With r2SCAN, we obtain for orthorhombic OsSbAs (Pmn21, orthorhombic) a density of 11.09 g/cm³, an energy above competing phases of 22 meV/atom and a cohesive energy of 4.66 eV/atom. With PBE, we obtain for Fe2NiPt (P4/mmm) a volume of 13 Å³/atom. Calculations on monoclinic KN2H2 (C2/m, monoclinic) with r2SCAN yield a calculated band gap of 1.6 eV. With r2SCAN, we obtain for rhombohedral Si3KrO6 (R-3m, rhombohedral) a volume of 15 Å³/atom. In the lab, Li2Si2O5 (Ccc2) shows a density of 2.454 g/cm³ (orthorhombic). With PBEsol, we obtain for orthorhombic Li2Si2O5 (Ccc2, orthorhombic) a density of 2.43 g/cm³. Experimentally, FeNaS2 (I222) has a volume of 22.84 Å³/atom (diffraction). With r2SCAN, we obtain for monoclinic FeNaS2 (P21/c, monoclinic) a volume of 22 Å³/atom. With HSE06, we obtain for monoclinic TaKS3 (P21, monoclinic) a calculated least direct gap of 0.86 eV. Calculations on tetragonal ZnLa2Sb4 (I-4m2, tetragonal) with r2SCAN yield a volume of 29 Å³/atom.